Computed values

Ruddlesden–Popper Mn2Ca3O7 (010) (Cmc2_1) (atoms: as cut, against: InP) was studied in band alignment (HSE06, as a correction to r2SCAN), where its HSE06 CBO vs. InP equals -0.70 eV, its Ev(InP) − Ev at the HSE06 level equals 2.03 eV and its minimum band offset relative to InP (HSE06) equals -0.70 eV. Within r2SCAN, orthorhombic MoPt15Se16 (Fmm2) is found to have a ΔHf of -0.3 eV atom⁻¹. Ta at infinite dilution in orthorhombic TaY15Si16 (Cmm2) was studied in r2SCAN, where its dopant heat of solution ΔH_sol equals 0.33 eV, its dopant solution energy at the solubility limit equals 1.41 eV, its volume change per dopant atom equals -17.3 Å3 and its dopant–vacancy binding energy equals 0.18 eV. monoclinic ZrNa2Se3 (C2/m) was studied in r2SCAN+rVV10, where its shear modulus of elasticity equals 28 GPa and its modulus of elasticity in tension equals 68 GPa. Within r2SCAN+rVV10, rhombohedral Zn4Cd12Se15S (R3m) is found to have a net spin moment of 0.0 Bohr magnetons per atom. Within HSE06, trigonal In2Mg2Se2S3 (P-3m1) is found to have a calculated bandgap of 2.4 eV. Within HSE06, schafarzikite-type zinc antimonite is found to have a cell volume per atom of 16 Å^3/atom. Experiment gives ZnSb2O4 (P42/mbc) a volume of 15.28 Å³/atom (diffraction). monoclinic ordered Hf0.5Zr0.5O2 (P2_1/c) was studied in HSE06, where its calculated bandgap equals 5.4 eV. Within r2SCAN, F at an interstitial site in cubic Al2Ta3C (P4_132) is found to have an Eb of one added F atom of 0.92 eV, a relaxation volume of one F interstitial of 8.7 Å3 and a change in total magnetic moment of the cell on adding one F atom of 0.00 μ_B. Within r2SCAN, monoclinic Sc6Se5S (C2/m) is found to have a ΔHf of -1.9 eV atom⁻¹. Within r2SCAN, tetragonal GaPtZr4 (I422) is found to have a D_calc of 8.60 g/cm³, an E_hull (compound itself excluded from the hull) of 24 meV atom⁻¹, a cohesive energy (E_coh) of 5.87 eV atom⁻¹ and a density of states at the Fermi energy of 0.90 per eV per atom. KCrUO6(NO3) (P21/c) was studied in r2SCAN (remark: the magnetic order is undecided), where its net spin moment equals 0.0 Bohr magnetons per atom. Within r2SCAN+rVV10, Co2Ta4Se13 (C2/m) is found to have a D_calc of 7.46 g/cm³, an E_hull (compound itself excluded from the hull) of 50 meV atom⁻¹, a cohesive energy (E_coh) of 4.81 eV atom⁻¹ and a density of states at the Fermi energy of 0.08 per eV per atom. N at an interstitial site in hexagonal YGdO2 (P6_3/mmc) was studied in r2SCAN, where its Eb of one added N atom equals 2.29 eV, its relaxation volume of one N interstitial equals 3.0 Å3 and its change in total magnetic moment of the cell on adding one N atom equals 0.52 μ_B. hexagonal Cu2Ta (P6/mmm) was studied in r2SCAN, where its cell volume per atom equals 13 Å^3/atom. RbU3O9 (P6/mmm) was studied in r2SCAN, where its cell volume per atom equals 18 Å^3/atom. Within r2SCAN+rVV10, the (100) surface of LaPd2Al2 (P4/nmm) is found to have a work function of 4.0 eV. tetragonal MoTa4As4 (110) (I4/m) was studied in r2SCAN, where its work function equals 3.8 eV. Within r2SCAN, interstitial Si in MoN2 (P-6m2) (remark: with the framework broken) is found to have an Eb of one added Si atom of -5.36 eV. Within r2SCAN+rVV10, tetragonal Sn2InAs (116) (I-42d) is found to have a surface energy of 0.6 J m⁻². Within r2SCAN, monoclinic AlPt4Ge3 (Pm) is found to have a ΔHf of -0.6 eV atom⁻¹. cubic Ni5Hf (F-43m) was studied in r2SCAN, where its max. atomic moment equals 0.64 μ_B, its spontaneous magnetization equals 0.24 T, its unsigned degree of spin polarisation at EF equals 59 % and its ferromagnetic stabilization energy relative to the lowest competing magnetic order equals 51 meV per magnetic atom. rhombohedral Nb3TiO6 (R-3) was studied in r2SCAN+U, where its D_calc equals 5.36 g/cm³ and its E_hull (compound itself excluded from the hull) equals -42 meV atom⁻¹. Within r2SCAN, orthorhombic Sn2Gd (Cmcm) is found to have a D_calc of 8.14 g/cm³, an E_hull (compound itself excluded from the hull) of -13 meV atom⁻¹, a cohesive energy (E_coh) of 4.10 eV atom⁻¹ and a density of states at the Fermi energy of 0.38 per eV per atom.